Computed values

- Heusler AlCu2Zn: HSE computed E_gap 0.00 eV
- Cd2Hg2Mg2S5Te in C2, +3% [010] uniaxial strain: GGA-PBEsol computed E_gap 0.63 eV
- A15 IrNb3, biaxially strained by -0.5% in the (001) plane: HSE computed E_gap 0.00 eV; vs experiment: unstrained IrNb3 (Pm-3n): band gap = 0 eV (a metal, no gap)
- CdHgS3SeZn2 in Pm, biaxially strained by -2.4% in the (001) plane: GW (G0W0 from HSE06) computed E_gap 1.83 eV
- AuC2Rb in P42/mmc: GGA-PBEsol computed E_gap 1.93 eV
- CoAl2 in Fm-3m, on the lattice of PtAl2: HSE computed E_gap 0.00 eV
- AuCdRhZn3 in I4/mmm: SOGGA computed E_gap 0.00 eV
- Ni3Si in Pm-3m: HSE03 computed E_gap 0.00 eV; vs experiment: band gap = 0 eV (metallic, no gap)
- Mg3O2Se in Immm: r²SCAN computed E_gap 1.61 eV
- AuKMgSe2 in P2/c: optB86b-vdW computed E_gap 1.99 eV
- CsH6KRbRh in P3m1: HISS+SOC computed E_gap 3.41 eV
- Sr3Mg2Cu2As4 in P-3m1: HSE computed E_gap 1.05 eV
- Au5Hf in P-62m: HISS computed E_gap 0.00 eV
- LaInO3 in R-3c: WC computed E_gap 2.90 eV
- InMgRh2 in Fm-3m: HSEsol computed E_gap 0.00 eV
- AlAs4Ga2In in Cm: DD-r2SCANH computed E_gap 1.41 eV